Calculated properties

* cubic YScZnAg in F-43m: DFT-LDA volume 19.9 Å³ per atom
* hexagonal KO (dipotassium peroxide) in P63/mmc: DFT (PBEsol) lowest optical phonon at the zone centre (negative if imaginary) 78.92 cm⁻¹, mean electronic relative permittivity 2.665, long-wavelength refractive index (mean over directions) 1.633, birefringence (extraordinary less ordinary index) 0.053
* C49 zirconium disilicide, -3% uniaxial strain along [100]: WC calculated band gap 0.00 eV [experimental value: unstrained ZrSi2 (Cmcm): band gap 0 eV (metallic, no gap)]
* cubic RbGaH4 in F-43m, on the lattice of CsGaH4: GAM static permittivity 9.5
* orthorhombic CaPbZr2O6 in Imm2: r²SCAN+rVV10 mean electron mass 0.57 electron masses
* α-Ti in P63/mmc, -1.6% uniaxial strain along [1-100]: DFT (PBEsol) lattice constant a 2.870 Å, lattice constant c 4.611 Å, density 4.781 g/cm³, mean distance to the nearest neighbour 2.840 Å, shortest distance from Ti to its first shell of neighbours 2.840 Å, longest distance from Ti to its first shell of neighbours 2.917 Å [experimental value: unstrained Ti (hcp, P63/mmc): a = 2.95, c = 4.69 Å (298 K); unstrained Ti (α, hexagonal, P63/mmc): density 4.5 g/cm³]
* rock-salt InP in Fm-3m: DFT (r2SCAN) volume 20.7 Å³ per atom [experimental value: InP (F-43m): volume 25.41 Å³/atom (diffraction)]
* ScGe2SbTe5 in Cm: DFT (PBEsol) volume 29.1 Å³ per atom
* Mg4S2SeTe in R3m: DFT (PBEsol) hole mass (harmonic mean over directions) 0.455 m_e, shear modulus (Hill average) 14.89 GPa, Young's modulus (Hill average) 40.47 GPa, elastic constant C11 73.42 GPa, elastic constant C12 36.81 GPa
* trigonal Ti2GeO6 in P-31m: MACE-MPA-0 (machine-learned potential) elastic constant C44 118.8 GPa, Poisson's ratio (Hill average) 0.279, longitudinal speed of sound in a polycrystal 8.597 km/s, transverse speed of sound in a polycrystal 4.758 km/s, elastic Debye temperature 729.1 K
* orthorhombic AlBN2 in Pmn21, -0.5% biaxial strain in the (001) plane: BEEF-vdW energy relative to the unstrained cell 0.811 meV/atom, mean in-plane stress, positive in tension -2.977 GPa
* KRhF6 in R-3: DFT (r2SCAN) lattice constant a 7.410 Å, lattice constant c 7.229 Å, density 3.709 g/cm³, mean distance to the nearest neighbour 1.989 Å, shortest distance from Rh to its first shell of neighbours 1.868 Å, longest distance from Rh to its first shell of neighbours 1.868 Å [experimental value: a = 7.406, c = 7.271 Å (single crystal, 158 K, single-crystal XRD)]
* Hf4PtPd in P4/mmm, +2.4% uniaxial strain along [001]: DFT (PBEsol) (remark: without LO-TO splitting) top optical phonon 171 cm⁻¹
* orthorhombic FeAlF5 in Immm: DFT (PBEsol) (remark: without LO-TO splitting) top optical phonon 692 cm⁻¹
* trigonal ScCuS2 in P3m1: hybrid DFT (HSE06) lowest optical phonon at the zone centre (negative if imaginary) 94.61 cm⁻¹
* orthorhombic ZrAlB4 in Pmmm, 1 + 1 superlattice: HISS density of states within about 0.4 eV of the Fermi level 0.116 states/eV per atom